DFT results

When VMnBiO5 [P-1] is calculated with r²SCAN+U, the free path beyond which half of the heat is carried at 300 K by the Boltzmann equation in r2SCAN+U is 38.8 nm and the share of the heat-carrying phonons' scattering that is by four-phonon collisions at 300 K by the Boltzmann equation in r2SCAN+U is 7.4 %.
We ran r2SCAN meta-GGA on the (110) face of RuB4 [Pmmn] and found that its surface energy is 1.90 J/m².
When AlMgY [P-62m] is calculated with r2SCAN meta-GGA, the phonon-limited resistivity at 300 K along the best direction in r2SCAN, with any correction for spin-orbit coupling is 20.62 μΩ cm.
Measurements on CoSO4 (Cmcm) find an ordered moment of 3.3 μB (α, for Co, 4.2 K). When alpha-CoSO4 is calculated with r²SCAN+U, the largest atomic moment is 2.62 μB, the magnetisation is 0.00 T and the lead of parallel spins over the best other order is -7 meV per magnetic atom.
In experiments on Nd(HCO2)(SO4)·H2O (P41), the volume is 10.93 Å³/atom (293 K, diffraction). When Nd(HCO2)(SO4)·H2O [P41] is calculated with r²SCAN+rVV10, the volume is 10.5 Å³ per atom.
We ran DFT (PBEsol) on the (211) surface of Ba3Ta4O12 [Im-3m] and found that its surface energy is 1.38 J/m².
We ran r2SCAN meta-GGA on the (100) face of Ag4SeO4Te [P213] and found that its surface energy is 0.32 J/m².
When PdNiTe [Pnma] is calculated with r²SCAN+rVV10, the plasma frequency along a is 3.12 eV, the plasma frequency along b is 4.34 eV, the plasma frequency along c is 3.12 eV and the highest plasma frequency of any direction is 4.34 eV.
When Ti5In2Sn [I4/mmm] is calculated with r2SCAN meta-GGA, the magnetic moment is 0.00 μB per atom.
We ran MPB, on r²SCAN with the gap of HSE06 on TaLaNaKO5 [P4/nmm] and found that its shortest wavelength at which a waveguide's dispersion is anomalous is 638 nm.
When CoHf4N2 [Cmcm] is calculated with Meep, on r²SCAN, the wire-grid extinction ratio at 193 nm is 26.6 dB and the wire-grid transmittance at 193 nm is 28 %.
When the (0001) face of Rb3TeSe2 [P-62m] is calculated with r²SCAN+rVV10, the surface energy is 0.31 J/m².
When Sr2Ir2Ge [Immm] is calculated with r2SCAN meta-GGA, the magnetic moment is 0.00 μB per atom.
Experimentally, ReAgO4 (I41/a) has a density of 6.933 g/cm³. When scheelite-type ReAgO4 is calculated with r²SCAN+rVV10, the density is 7.36 g/cm³, the energy above competing phases is -151 meV/atom and the cohesive energy is 5.19 eV/atom.
Experiment gives ThS2 (Pnma) a density of 7.3 g/cm³ (pycnometry). When PbCl2-type ThS2 [Pnma] is calculated with optB86b-vdW, the density is 7.38 g/cm³ and the energy above competing phases is -105 meV/atom.
When ZnThAsN [P4/nmm] is calculated with HSE06 with spin-orbit coupling where it matters, at 300 K, the density-of-states mass of the electrons in HSE06 is 0.29 mₑ.
We ran r2SCAN meta-GGA on spinel Ni3S4 and found that its magnetic moment is 0.04 μB per atom.
When the (001) face of AuPtEr2 [Pmc21] is calculated with r2SCAN meta-GGA, the surface energy is 1.30 J/m².
In the lab, Cu3(AsO4)2 (lammerite, P21/c) shows a refractive index of 1.9 (at 589 nm). We ran r²SCAN+U on Cu3(AsO4)2 [P-1] and found that its calculated Kane energy of the transition across the least direct gap is 0.00 eV, its calculated height of the onset of absorption above the band gap is 0.23 eV, its birefringence at 589 nm is 0.333 and its refractive index at 589 nm is 2.21.
When the (310) surface of Sc2ZnGe2 [P4/mbm] is calculated with r2SCAN meta-GGA, the surface energy is 1.22 J/m².
We ran r2SCAN meta-GGA on the (010) face of Si2Se [Cmcm] and found that its surface energy is 0.04 J/m².
We ran r2SCAN meta-GGA on the (105) face of Zn3Sr2As2O2 [I4/mmm] and found that its ionization energy is 3.65 eV.
We ran r²SCAN+rVV10 on Tc2N [P63/mmc] and found that its bulk modulus is 375 GPa.
We ran rev-vdW-DF2 on Cd2Na2TeO6 [C2/m] and found that its calculated band gap is 1.38 eV.